With HSE06 hybrid DFT, we obtain for TlFeBr₄ [Pnna, orthorhombic] (remark: not the ground state) a volume of 37.3 Å³ per atom. As measured, TlFeBr4 (Pnna) has a volume of 33.91 Å³/atom (diffraction). Calculations on Sc4CS3 [Cmmm] with r2SCAN meta-GGA yield a bulk modulus of 115 GPa. With r2SCAN+D3(BJ), we obtain for a sheet of BiIn2SbTe6 [Pm] (2 layers) a mean distance to the nearest neighbour of 2.968 Å, a height between the outermost atoms of 17.43 Å and a mean spacing of the layers of 10.26 Å. Calculations on YbHg₃ [P6₃/mmc, hexagonal] with mBEEF yield a density of states within about 0.2 eV of the Fermi level of 0.398 states/eV per atom. With HSE06 hybrid DFT, we obtain for the (11-20) surface of HgBiAs [P3m1] (4.1 Å film) a theoretical smallest direct gap of 0.745 eV. Calculations on a ScZnIn(101̄0) slab [P6̄2m, hexagonal] (d_slab = 13.1 Å) with r2SCAN meta-GGA yield a theoretical band gap of 0.00 eV. Calculations on the (101) surface of Zr5Ga3 [I4/mcm] (4.8 Å film) with r2SCAN meta-GGA yield a work function of 3.59 eV. Calculations on Fe₃Co₂Ni₅ [P3m1, trigonal] with optB88-vdW (remark: doubtful: it includes the strain energy of another functional's geometry) yield a formation energy of 0.04 eV per atom. With HSE06 hybrid DFT, we obtain for magnesium at the sulfur position (site 1 of 3) in Cu₂C₃S₃ [P1̄, triclinic] (1-in-12 replacement) a density of states within about 0.4 eV of the Fermi level of 0.108 states/eV per atom. Calculations on tantalum at the yttrium position in y-yttrium disilicate (1-in-8 replacement) with DFT (PBEsol) (remark: doubtful: two programs disagree under PBEsol) yield a largest spin moment on one atom of 0.988 μB. Calculations on an AuAl(001) slab [P4/nmm, tetragonal] (d_slab = 10.5 Å) with r2SCAN meta-GGA (remark: doubtful) yield a density of states within about 0.2 eV of the Fermi level of 0.242 states/eV per atom. With r2SCAN+SOC, we obtain for a HfIrCuAl(110) slab [F4̄3m, cubic] (d_slab = 8.8 Å) a density of states within about 0.2 eV of the Fermi level of 0.548 states/eV per atom.